DFT results

With HSE, we obtain for Cu2PbO2 (C2/c) a calculated direct band gap of 1.708 eV. In the lab, it shows a band gap of 1.7 eV (powder, optical measurement).
Calculations on RbTaO3 (Amm2) with r²SCAN yield an electron band mass of 0.49 mₑ.
With GGA-PBE, we obtain for SnF2 (P41212) (-1.6% axial strain in the [100] direction) a calculated direct band gap of 3.885 eV.
With revTPSS, we obtain for Ru3Ir (Pmm2) ((001)-plane biaxial strain: +1.5%) an electronic DOS in a window of about ±0.2 eV centered on the Fermi energy of 0.884 states/eV per atom.
Calculations on MnFe2Ni3 (P2/m) ((001)-plane biaxial strain: +3%) with GGA-PBE yield a magnetic moment of 1.79 μ_B/atom.
Calculations on CoAuNi2Si4 (Pm) with GFN1-xTB (tight binding) (remark: doubtful: it relaxed to a cell whose proportions differ from the given one's by over 8%) yield a cell volume per atom of 14.2 Å3/atom.
Calculations on HfSSe (C2/m) (+1.2% shear, axes [010] and [100]) with HSE06@PBE yield a calculated direct band gap of 1.205 eV.
With GGA-PBEsol, we obtain for an ultrathin sheet of ordered PbS0.5Se0.5 (in-plane uniaxial ε = +1%, ⊥ shortest lattice translation) (remark: doubtful) an ionization potential of 4.29 eV.
With GGA-PBE, we obtain for LiCoF4 (P21/c) (remark: not the ground state) a distance from fluorine to the closest atom in its first coordination shell of 1.840 Å and a distance from fluorine to the furthest atom in its first coordination sphere of 2.021 Å.
With GGA-PBEsol, we obtain for RuNbO4 (Cmmm) ((100)-plane biaxial strain: +2.4%) a cell volume per atom of 11.4 Å3/atom.
With rev-vdW-DF2, we obtain for WMoSeTe3 (P3m1) (-0.75% biaxial strain in the (0001) plane) (remark: without LO-TO splitting) a highest optical phonon frequency at Γ of 310 1/cm.
With PET-OMAD-S (machine-learned potential), we obtain for RbCdSb (P4/nmm) (on the lattice of KCdSb) an incompressibility of 31 GPa.